Formula, Symmetry, System, Functional, Result, measured
AgCuBi, I4/mmm, under uniaxial strain of +2.4% in the [100] direction, HSEsol, computed band gap 0.00 eV, -
V2Cu, Fmmm, -, GGA-PBEsol, density of states within about 0.2 eV of the Fermi level 0.812 states/eV per atom; mean Fermi velocity 3.338 10⁵ m/s; shear modulus (Hill average) 57.79 GPa; Young's modulus (Hill average) 157.0 GPa; Poisson's ratio (Hill average) 0.359; longitudinal speed of sound in a polycrystal 5.955 km/s, -
ordered Hg0.6Zn0.4S, R3m, "(11-20) biaxial strain, ε∥ = +2%, ε⊥ = 0", HSE, mean distance to the nearest neighbour 2.478 Å; shortest distance from S to its first shell of neighbours 2.369 Å; longest distance from S to its first shell of neighbours 2.579 Å, -
AuCl3, P2_1/c, ε_biax = +1% in the (001) plane, PET-MAD-S 1.6+D3(BJ) (machine-learned potential), volume 25.8 Å³/atom, unstrained AuCl3 (P21/c): volume 26.81 Å³/atom (diffraction)